ordered W0.5Mo0.5B2 (P63mc) by DFT (PBE) (remark: doubtful: it includes the strain energy of another functional's geometry) => energy relative to the P-3m1 order with 14% unlike pairs -0.424 meV/atom
InN (F-43m) by DFT (PBE) => volume 16.1 Å³/atom; vs experiment: InN (P63mc): volume = 15.39 Å³/atom (diffraction)
Ga4B2N3As3 (Cm) by r2SCAN meta-GGA => volume 14.9 Å³/atom
L12 YAl3 (Pm-3m) by LDA (VWN) (remark: doubtful) => mean Fermi velocity 8.061 10⁵ m/s
CrTiCN (P4/mmm) by PET-OMat-S (machine-learned potential) (remark: not the ground state) => volume 9.5 Å³/atom
Cu2ScGaO4 (P-31m) by WC => hole mass (harmonic mean over directions) 2.415 m_e
Ba2YCu5S6 (C2/m) by DFT (PBE) => shortest distance from Y to its first shell of neighbours 2.735 Å, longest distance from Y to its first shell of neighbours 2.775 Å
cubic ReO3 by AM05 => calculated band gap 0.00 eV; vs experiment: band gap = 0 eV (metallic, no gap)